rock-salt CdTe in Fm-3m, on the lattice of HgTe by HSEsol → computed band gap 0.00 eV; vs experiment: unstrained CdTe (F-43m): band gap 1.45 eV (298 K)
WMoO6 in P4/n by PBE0@PBE → computed band gap 2.79 eV
CaZnCl4, two-dimensional (2D) nanosheet, +1.5% in-plane biaxial strain by DFT (r2SCAN) → computed band gap 4.58 eV
NbSe2 in R-3m by DFT (LDA) → computed band gap 0.00 eV; vs experiment: NbSe2 (P63/mmc): band gap 0 eV (a metal, no gap)
full-Heusler MnNi2Ge, at 2.5 GPa by DFT (PBEsol) → computed band gap 0.00 eV
ordered W0.5Mo0.5S1.75Se0.25 in Pm, no. 6, -2% [010] uniaxial strain by HSE06@PBE → computed band gap 1.29 eV
tin(IV) oxide, two-dimensional (2D) nanosheet by DFT (r2SCAN) → computed band gap 3.52 eV
KScZr2O6 in Amm2, no. 38 by DFT (LDA) → computed band gap 3.31 eV
NbW2MoSe8 in Pmm2, no. 25, -0.75% (010) biaxial strain by GFN1-xTB (tight binding) → computed band gap 0.00 eV
ordered Cd0.5Zn0.5Se in P3m1, no. 156 by DFT (r2SCAN) → computed band gap 1.23 eV; vs experiment: Cd0.5Zn0.5Se (alloy, F-43m): band gap 2.1 eV (experimental value quoted from Adachi's 2009 compilation)
TiTaSi2 in P-6m2 by DFT (r2SCAN) → computed band gap 0.00 eV
V4CP2 in P-62m, no. 189 by DFT (PBEsol) → computed band gap 0.00 eV